DFT results

Compound & Symmetry & System & Functional & Mean atomic volume [Å3/atom] & experiment \\
\hline
Al2O3 & R3m & - & rigid-ion Morse (force field) & 8.8 & Al2O3 (R-3c): volume 8.50 Å³/atom (diffraction) \\
Sc2S2Se & I-4m2 & at 3 GPa & MACE-MPA-0 (machine-learned potential) & 23.3 & - \\
hexagonal TaSi2 & - & +3% uniaxial strain along [1-100] & PBEsol & 14.6 & unstrained TaSi2 (P6422): volume 14.47 Å³/atom (diffraction) \\
NiMoAl10 & P312 & -1.5% biaxial strain in the (0001) plane & AM05 & 14.6 & - \\
CuAuSb & Pmm2 & -1.5% biaxial strain in the (001) plane & PET-OMAD-S (machine-learned potential) & 18.0 & - \\
ordered GaTe0.5Se0.5 & R3m & at 8 GPa & revPBE+D3(BJ) & 23.6 & - \\
Al & Fm-3m & - & LDA & 15.8 & volume 16.60 Å³/atom (diffraction) \\
MnCo2Ti & Fm-3m & - & PBEsol & 11.9 & - \\
BiSn & R-3m & - & PET-OMat-S (machine-learned potential) & 30.1 & - \\
HfZr2GeO8 & P-4m2 & - & PBEsol & 10.8 & - \\
hexagonal BaCl2 & - & - & PBE+D3 & 30.2 & BaCl2 (Fm-3m): volume 32.95 Å³/atom (diffraction) \\
Ga3InSb3As & P3m1 & - & PET-OMat-S (machine-learned potential) & 30.1 & - \\
ordered Ge0.6Si0.4 & R3m & -1.6% biaxial strain in the (0001) plane & Tersoff (force field) & 21.0 & - \\
VNbN2 & Pmma & +0.5% biaxial strain in the (010) plane & MACE-MPA-0 (machine-learned potential) & 9.8 & - \\
purple plague (Al2Au) & Fm-3m & at 6 GPa & PET-OMat-S (machine-learned potential) & 17.6 & Al2Au (Fm-3m) at ambient pressure: volume 18.00 Å³/atom (diffraction) \\
rhombohedral Bi & R-3m & - & PBE & 36.9 & volume 35.39 Å³/atom (diffraction) \\